First-principles data

Experimentally, PdLaO3 (Pnma) has a volume of 12.86 Å³/atom (diffraction). According to r²SCAN, PdLaO3 [R-3c, rhombohedral] has a mean atomic volume of 13 Å³ per atom.
At the DD-r²SCANH with spin-orbit coupling level, Cd3ZnSe4 [I-42m] shows a lowest direct band-to-band transition energy minus band gap in DD-r2SCANH of 0.00 eV.
At the DD-r²SCANH with spin-orbit coupling level, rock-salt BaS shows a lowest direct band-to-band transition energy minus band gap in DD-r2SCANH of 0.10 eV.
At the r²SCAN level, MgSn2F6 [Pnnm] shows a magnetization M of 0.0 Bohr magnetons per atom.
At the r²SCAN level, YB2C [R-3m, rhombohedral] shows an enthalpy of formation of -0.6 eV atom⁻¹.
At the HSE06 level, MgIn2Po4 [R-3m] shows a calculated energy band gap of 0.0 eV.
According to r²SCAN+rVV10, CrPbCs2Cl6 [I4/m, tetragonal] has a mass per unit volume of 4.09 g/cc, an energy above the convex hull of competing phases of 22 meV/atom and an energy of cohesion of 3.47 eV atom⁻¹.
According to r²SCAN, ZnSi2N2Br4 [P21, monoclinic] has a mean atomic volume of 23 Å³ per atom.
When FeF3 (R-3c) is measured, the formation enthalpy is -1042 kJ/mol (298 K). At the r²SCAN+U level, FeF3 [P4332, cubic] shows an enthalpy of formation of -2.5 eV atom⁻¹.
At the r²SCAN+D4 level, PtTeCl [P-1, triclinic] shows an enthalpy of formation of -0.4 eV atom⁻¹.
According to r²SCAN+U, with Eu²⁺ and U = 5 eV, CaEuZr2O6 [Pmc21] has an energy position of the first unoccupied 4f state from r²SCAN+U of 13.3 eV and an energy position of the topmost occupied 4f state from r²SCAN+U of 2.5 eV.
At the r²SCAN level, EuNiAl4Si2 [P4/mmm] shows a mean atomic volume of 17 Å³ per atom.
According to r²SCAN, CoFeSc [Imma, orthorhombic] has a maximum local magnetic moment of 2.65 μB, a μ0M of 0.84 T, a magnitude of the spin polarization at the Fermi level of 32 % and an energy change from FM to the most stable non-FM ordering of 110 meV per magnetic atom.
Experiment gives InCuSe2 (I-42d) a density of 5.77 g/cm³ (chalcopyrite) and a cohesive energy of 3.239 eV per atom (mass spectrometry). According to r²SCAN, chalcopyrite InCuSe2 [I-42d, tetragonal] has a mass per unit volume of 5.68 g/cc, an energy above the convex hull of competing phases of -45 meV/atom and an energy of cohesion of 3.40 eV atom⁻¹.
According to PBE, VBiO4 [Amm2, orthorhombic] has an enthalpy of formation of -1.9 eV atom⁻¹.
According to HSE06, AcNaS2 [I41/amd, tetragonal] has a mean atomic volume of 28 Å³ per atom.
According to r²SCAN, CuLaSeS [P1, triclinic] has an enthalpy of formation of -1.6 eV atom⁻¹.
According to r²SCAN+rVV10, PtHgSe3 [C2/m, monoclinic] has a magnetization M of 0.0 Bohr magnetons per atom.
At the HSE06 level, Co2In2Cr7S16 [R3m] shows an enthalpy of formation of -0.9 eV atom⁻¹.
According to vdW-DF3-opt2, HgBiS2Cl [C2/m, monoclinic] has a mass per unit volume of 5.76 g/cc.
At the r²SCAN+rVV10 level, Cu2K2ClF5 [P4/mbm, tetragonal] shows a mass per unit volume of 3.79 g/cc, an energy above the convex hull of competing phases of 42 meV/atom and an energy of cohesion of 3.80 eV atom⁻¹.
According to r²SCAN, RuKAs [P4/nmm, tetragonal] has a calculated energy band gap of 0.0 eV.
At the r²SCAN level, Mg2CoRh5B2 [P4/mbm] shows an enthalpy of formation of -0.5 eV atom⁻¹.
According to r²SCAN+rVV10, CaHI [P4/nmm, tetragonal] has an energy of exfoliation of 14.8 meV/Å², a depth of the highest occupied state below the vacuum level in an isolated layer of 6.81 eV, a total magnetic moment per area of an isolated single layer of 0 μB per nm², a calculated smallest direct bandgap minus fundamental bandgap of an isolated layer of 0.16 eV and a calculated band gap increase from bulk to freestanding monolayer of 0.71 eV.